Task: estimate the r2SCAN result for hexagonal Rh$_3$Ni$_7$Ca$_2$ (space group P6/mmm, #191) (remark: the magnetic order is undecided).
Answer: largest atom-resolved magnetic moment 0.66 μB, magnetization 0.00 T, absolute value of the spin polarization at E$_F$ 0.00 % and lowest energy among non-FM spin configurations, referenced to FM -2 meV per magnetic atom

Q: What does r2SCAN give for monoclinic Hf$_{15}$YGe$_{16}$ (space group Cm, #8)?
A: The shear modulus is 69 GPa and the E-modulus is 176 GPa.

Task: estimate the HSE06+D3 result for tetragonal Mg$_2$AsCl (space group I$\bar{4}$2d, #122).
Answer: volume per atom 25 Å^3/atom

Task: estimate the r2SCAN result for Ag2Au7Al3O6 (space group C2/m).
Answer: volume per atom 13 Å^3/atom

Task: estimate the an estimate of Ce³⁺'s light (PBEsol ΔSCF and a learned potential's force constants, scaled to measurement) result for tetragonal AlLaCaSiN$_4$ (space group I$\bar{4}$, #82).
Answer: estimated Ce³⁺ 5d→4f emission energy 2.37 eV

Q: What does r2SCAN give for monoclinic NaK$_2$SbO$_4$ (space group P2/c, #13)?
A: The B$_0$ is 69 GPa.

Q: What does r²SCAN+rVV10 give for cubic Ru$_2$TaZr (space group Fm$\bar{3}$m, #225) (remark: the magnetic order is undecided)?
A: The largest atom-resolved magnetic moment is 0.19 μB, the magnetization is 0.05 T, the absolute value of the spin polarization at E$_F$ is 40 % and the lowest energy among non-FM spin configurations, referenced to FM is 1 meV per magnetic atom.

Q: What does RPBE give for the (011) surface of V8Si3Te7 (space group Amm2) (slab: large)?
A: The hydrogen adsorption energy calculated with the RPBE functional is -0.48 eV and the RPBE adsorption energy difference E$_{ads}$(H) − E$_{ads}$(S) is 0.50 eV.

Q: What does r²SCAN+rVV10 give for Ge2Ru2O9 (space group Cm)?
A: The volume per atom is 13 Å^3/atom.

Q: What does r2SCAN give for trigonal Ta$_2$Zr$_3$N$_6$ (space group P$\bar{3}$m1, #164)?
A: The E$_{form}$ is -1.5 eV/atom.

Task: estimate the HSE06 result for orthorhombic Ga$_3$InSb$_4$ (space group Pmn2$_1$, #31).
Answer: calculated minimum direct energy gap 0.66 eV and calculated band gap including spin-orbit coupling 0.41 eV
As measured, Ga0.75In0.25Sb (alloy, F-43m) has a band gap of 0.5 eV (polycrystal, 300 K, electrical and optical).

Q: What does r²SCAN+rVV10 give for BaLu2Te4 (space group R-3m)?
A: The volume per atom is 35 Å^3/atom.
As measured, BaLu2Te4 (Pnma) has a volume of 33.78 Å³/atom (293 K, diffraction).

Q: What does the study of adsorption in HSE06+D4 (starting from r²SCAN's structures) give for the (110) facet of orthorhombic Ni$_5$MgP$_2$ (space group Immm, #71)?
A: The adsorption energy E$_{ads}$ of OH calculated using HSE06 with the D4 dispersion correction is -1.20 eV, the Cl* adsorption energy ΔE$_{ads}$ (hybrid DFT, HSE06+D4) is -2.04 eV and the ΔΔE_ads(Cl − OH) with the D4-corrected HSE06 hybrid functional is -0.84 eV.

Task: estimate the r2SCAN result for the (211) facet of cubic Au$_6$CuPt (space group Fm$\bar{3}$m, #225).
Answer: surface energy 1.2 J m-2

Task: estimate the G₀W₀@r²SCAN (with r²SCAN's spin-orbit coupling added) result for rhombohedral GeAs$_2$O$_7$ (space group R$\bar{3}$c, #167).
Answer: minimum vertical band gap from one-shot GW with spin-orbit coupling 6.12 eV and calculated offset of the smallest direct gap above the band gap in G0W0 with SOC 0.00 eV

Q: What does r²SCAN+rVV10 give for the (0001) facet of rhombohedral Nb$_{21}$Ti$_2$S$_{43}$ (space group R3, #146)?
A: The surface energy is 0.1 J m-2.

Task: estimate the r2SCAN result for CsBe2ScAl6V2O18 (space group R-3m).
Answer: E$_{form}$ -3.0 eV/atom

Task: estimate the r2SCAN result for cubic Ag$_3$SiO$_4$ (space group P$\bar{4}$3n, #218).
Answer: shear modulus 22 GPa and E-modulus 63 GPa

Q: What does r2SCAN give for orthorhombic LaKSiO$_4$ (space group Pnma, #62)?
A: The magnetic moment is 0.0 Bohr magnetons per atom.

Q: What does r2SCAN give for the (010) facet of triclinic Ga$_8$Co$_9$Sb$_2$ (space group P$\bar{1}$, #2)?
A: The surface energy is 1.1 J m-2.

Q: What does r2SCAN give for rhombohedral Zr$_{12}$Li$_{23}$N$_{23}$ (space group R3, #146)?
A: The E$_{form}$ is -1.3 eV/atom.

Task: estimate the r2SCAN result for BeZnGe2As4 (space group I-4).
Answer: B$_0$ 73 GPa

Task: estimate the r2SCAN result for tetragonal Ti$_{39}$PdN$_{40}$ (space group I4, #79).
Answer: ρ$_{calc}$ 5.48 g/cc, formation energy ΔE$_{cp}$ relative to the most competing phases 87 meV atom⁻¹, atomization energy per atom 6.55 eV/atom and density of states at the Fermi energy 0.37 per eV per atom

Q: What does the study of adsorption in HSE06 (starting from r²SCAN's structures) give for the (001) facet of tetragonal VNbO$_5$ (space group P4/n, #85) (slab: large)?
A: The hydrogen adsorption energy calculated with the HSE06 hybrid functional is -0.56 eV.